First-principles data

PBEsol, at 300 K with vibrations predicts that CeNiAl2 [#63] has a PBEsol volume at 300 K including vibrational effects of 18.13 Å3/atom.

PBEsol, at 300 K with vibrations predicts that rock-salt tin antimonide [#225] has a PBEsol volume at 300 K including vibrational effects of 28.61 Å3/atom. Experimentally, it has a volume of 28.79 Å³/atom (diffraction).